Computed values

When Zn2K2Rb2SiGe in Amm2 is calculated with vdW-DF2, the volume is 35.4 Å³/atom. We ran rVV10 on ZnSn4MgO6 in Cm and found that its volume is 18.4 Å³/atom. When Ag3Pd4 in I4/mmm is calculated with PBEsol, the volume is 15.4 Å³/atom. We ran r2SCAN on Hf4RhIn in P4/mmm and found that its volume is 20.3 Å³/atom. When Al2Ta3W3 in Pmm2 is calculated with r2SCAN+SOC, the volume is 16.3 Å³/atom. We ran PBEsol on Sn2AgLa2 in P4/mbm and found that its volume is 27.8 Å³/atom. As measured, K2GeF6 (P-3m1) has a volume of 14.13 Å³/atom (diffraction). We ran r2SCAN on K2GeF6 in Fm-3m and found that its volume is 15.1 Å³/atom. When WTiN2 in P3m1 is calculated with PET-MAD-S 1.6 (machine-learned potential), the volume is 11.8 Å³/atom. When RuTa2Sc in Immm is calculated with MACE-MPA-0 (machine-learned potential), the volume is 17.4 Å³/atom. We ran PBEsol on In16Au2Ag5Ni in I222 and found that its volume is 21.3 Å³/atom. When PuAs in Fm-3m is calculated with LDA, the volume is 23.2 Å³/atom. We ran HSE06 on LiAgCuPS4 in Aem2 and found that its volume is 19.7 Å³/atom. We ran PBEsol on Mo3Ti5 in Pmm2 and found that its volume is 15.9 Å³/atom. When Hf3Rh2PdGaAl2 in Amm2 is calculated with PET-MAD-S 1.6 (machine-learned potential), the volume is 16.8 Å³/atom. We ran PBEsol on MoCu2O5 in C2/m (remark: doubtful) and found that its volume is 13.2 Å³/atom. When Mg4HfZr3Ni8 in I4/mmm is calculated with r2SCAN, the volume is 15.0 Å³/atom. When CaAl2Po4 in I422 is calculated with PBEsol, the volume is 32.7 Å³/atom. We ran PBEsol on NiPdCaSrAs4 in P1 and found that its volume is 20.0 Å³/atom. When Al2CuRh3 in P4/mmm is calculated with PBEsol, the volume is 12.9 Å³/atom. In experiments on WO3 (P21/c), the volume is 13.22 Å³/atom (diffraction). When WO3 in P6_322 is calculated with r2SCAN, the volume is 11.9 Å³/atom. When ordered Ge0.75Si0.25 in Pmc2_1 is calculated with PET-OMat-S (machine-learned potential), the volume is 22.9 Å³/atom. When Ta2Si in I4/mcm is calculated with PET-OMAD-S (machine-learned potential), the volume is 15.8 Å³/atom. When ZrRh5In4 in P4/mmm is calculated with PET-OMAD-S (machine-learned potential), the volume is 16.5 Å³/atom. When In5HfLu2 in Cmmm is calculated with HSE06, the volume is 23.7 Å³/atom.